First-principles data

formula	symmetry	system	theory	remark	result	lab value
Ge5Si3	Cm	+2% (001) biaxial strain	r2SCAN	-	lattice constant a 14.95 Å; lattice constant b 4.007 Å; lattice constant c 6.783 Å; density 4.166 g/cm³; mean distance to the nearest neighbour 2.409 Å; shortest distance from Si to its first shell of neighbours 2.400 Å	-
CGeSi2	R3m	+3% (0001) biaxial strain	RPBE	-	calculated band gap 0.00 eV	-
SnBr4	P21/c	-	rev-vdW-DF2	doubtful	hole mass (harmonic mean over directions) 1.203 m_e	-
InNi2Ti	Fm-3m	+1.5% (001) biaxial strain	r2SCAN	-	density of states within about 0.2 eV of the Fermi level 0.830 states/eV per atom; mean Fermi velocity 2.909 10⁵ m/s; energy relative to the unstrained cell 2.936 meV/atom; mean in-plane stress, positive in tension 2.411 GPa	-
lithium niobite (LiNbO2)	P63/mmc	at 3 GPa	r2SCAN	-	change in volume -1.813 %	-
BiCs2F6Rb	Fm-3m	-	PET-MAD-S 1.6 (machine-learned potential)	-	volume 23.6 Å³/atom	volume 22.96 Å³/atom (diffraction)
Co3Fe4Mn	Cmm2	-1.5% (001) biaxial strain	MEAM (force field)	-	volume 11.3 Å³/atom	-
silver metagermanate (Ag2GeO3)	Cmc21	-	PBEsol	-	energy of formation -0.84 eV/atom	-
Mg2SSe	R3m	-	r2SCAN	-	hole mass (harmonic mean over directions) 0.713 m_e	-
Cu2Sc2S3Se	C2	-2% uniaxial strain along [100]	PBE0	-	calculated band gap 2.86 eV	-
IrCo3Si4	R3	-	PET-OMat-S (machine-learned potential)	-	elastic constant C44 95.45 GPa	-
CSi3	P-4m2	sheared by +2.25% between the [100] and [001] axes	PBE	-	mean distance to the nearest neighbour 2.060 Å; shortest distance from Si to its first shell of neighbours 1.987 Å; longest distance from Si to its first shell of neighbours 2.295 Å	-